CoPtSe4 (No. 10)
functional: r²SCAN+rVV10
density of states within about 0.4 eV of the Fermi level: 0.348 states/eV per atom

Pt10PbGe (No. 47), constrained to the Pt10SnPb lattice
functional: DFT (PBEsol)
density of states within about 0.4 eV of the Fermi level: 0.853 states/eV per atom
shear modulus (Hill average): 40.25 GPa
Young's modulus (Hill average): 113.4 GPa
Poisson's ratio (Hill average): 0.409
longitudinal speed of sound in a polycrystal: 3.676 km/s
transverse speed of sound in a polycrystal: 1.443 km/s

Ta4CrW3N4 (No. 107)
functional: v2-sregTM
density of states within about 0.4 eV of the Fermi level: 0.294 states/eV per atom

Zr3PtPdNiAl3 (P-62m)
functional: DFT (r2SCAN)
density of states within about 0.4 eV of the Fermi level: 0.426 states/eV per atom

Nb2Co2GeSi (Pmc21), at 16 GPa
functional: DFT (PBEsol)
density of states within about 0.4 eV of the Fermi level: 0.517 states/eV per atom

MnPt9Au2 (No. 123), ε_biax = +1.5% in the (100) plane
functional: r²SCAN+SOC
density of states within about 0.4 eV of the Fermi level: 0.841 states/eV per atom
largest spin moment on one atom: 4.009 μB
largest orbital moment on one atom, in size: 0.017 μB

C14 ZrMn2, spin-paired calculation
functional: DFT (LDA)
density of states within about 0.4 eV of the Fermi level: 1.357 states/eV per atom
energy relative to the ferromagnetic start: 4.69 meV per Mn atom

Fe5Ni6Al (No. 71)
functional: BLYP
density of states within about 0.4 eV of the Fermi level: 0.804 states/eV per atom
spin polarisation near the Fermi level: -35.46 %
largest spin moment on one atom: 2.575 μB

CeAs5 (No. 11)
functional: hybrid DFT (HSE06)
density of states within about 0.4 eV of the Fermi level: 0.163 states/eV per atom
spin polarisation near the Fermi level: 5.91 %
largest spin moment on one atom: 0.974 μB

lead dioxide (PbO2) (No. 62), ε_biax = -0.75% in the (010) plane
functional: AM05
remark: doubtful: the average over energy may be far from the value at the Fermi level itself, and can even change the other way
density of states within about 0.4 eV of the Fermi level: 0.545 states/eV per atom

PbSi6C3Ge4 (No. 160)
functional: DFT (PBEsol)
density of states within about 0.4 eV of the Fermi level: 0.126 states/eV per atom

C20H20F6O4PS12 (No. 2), at 0.5 gigapascals
functional: r²SCAN+D3(BJ)
density of states within about 0.4 eV of the Fermi level: 0.066 states/eV per atom

Hf7AlC2N2 (No. 25), at 8 gigapascals
functional: DFT (PBEsol)
density of states within about 0.4 eV of the Fermi level: 0.475 states/eV per atom

NbMo3Se7Te (P3m1)
functional: r²SCAN+D3(BJ)
density of states within about 0.4 eV of the Fermi level: 0.248 states/eV per atom

Nb4WCr3N4 (No. 38), +1% strain applied along the [100] axis
functional: mBEEF
density of states within about 0.4 eV of the Fermi level: 0.357 states/eV per atom

Sc2TiN3 (No. 63)
functional: TM
density of states within about 0.4 eV of the Fermi level: 0.224 states/eV per atom

PbSn4ZnSe6 (No. 10)
functional: DFT (LDA)
density of states within about 0.4 eV of the Fermi level: 0.111 states/eV per atom

VMoNi4 (Pmmn)
functional: mTASK
density of states within about 0.4 eV of the Fermi level: 0.708 states/eV per atom

WSn3S5Se3 (No. 8)
functional: optB88-vdW
density of states within about 0.4 eV of the Fermi level: 0.420 states/eV per atom

Ag2ZnO4 (No. 227)
functional: DFT (PBEsol)
remark: doubtful: a missing or small moment may come from starting with too little spin, or none
density of states within about 0.4 eV of the Fermi level: 1.028 states/eV per atom

Magnéli phase Ti9O17, ε_biax = +2% in the (010) plane
functional: HISS
density of states within about 0.4 eV of the Fermi level: 0.288 states/eV per atom

ScCoC (No. 131), AFM stacking of FM (110) layers
functional: WC
density of states within about 0.4 eV of the Fermi level: 0.647 states/eV per atom

ZrScZn4 (No. 186)
functional: r²SCAN+SOC
density of states within about 0.4 eV of the Fermi level: 0.875 states/eV per atom

Pt2CoRu5Al8 (No. 139), ε_biax = +1% in the (100) plane
functional: DFT (r2SCAN)
density of states within about 0.4 eV of the Fermi level: 0.453 states/eV per atom
energy relative to the unstrained cell: 3.440 meV/atom
mean in-plane stress, positive in tension: 4.104 GPa

Ti3MoPd2 (No. 164), at 16 gigapascals
functional: MS2
density of states within about 0.4 eV of the Fermi level: 0.904 states/eV per atom

TiNiAl6 (No. 5), -1.6% strain applied along the [100] axis
functional: r²SCAN+rVV10
density of states within about 0.4 eV of the Fermi level: 0.375 states/eV per atom
energy relative to the unstrained cell: 2.047 meV/atom
uniaxial stress, positive in tension: -2.893 GPa

Hf4NiPd7Al4 (P-43m)
functional: DFT (PBEsol)
density of states within about 0.4 eV of the Fermi level: 0.564 states/eV per atom

Ni3AuN (No. 221)
functional: MGGAC
density of states within about 0.4 eV of the Fermi level: 1.127 states/eV per atom

BaMn2Ge2 (No. 139), AFM stacking of FM (110) layers
functional: vdW-DF2
density of states within about 0.4 eV of the Fermi level: 0.982 states/eV per atom
spin polarisation near the Fermi level: -1.07 %
largest spin moment on one atom: 3.138 μB
energy relative to the ferromagnetic start: 171.3 meV per Mn atom
measured: BaMn2Ge2 (I4/mmm): ordered moment = 3.66 μB (for Mn, 2 K, neutron powder diffraction)

Ta2TiGe3C6 (No. 156)
functional: hybrid DFT (HSE06)
density of states within about 0.4 eV of the Fermi level: 0.240 states/eV per atom

Hf2SnV2Se10 (No. 164)
functional: DFT (PBEsol)
density of states within about 0.4 eV of the Fermi level: 0.411 states/eV per atom
spin polarisation near the Fermi level: 68.28 %
largest spin moment on one atom: 1.637 μB

PbSn2HgSe4 (No. 10)
functional: DFT (r2SCAN)
density of states within about 0.4 eV of the Fermi level: 0.270 states/eV per atom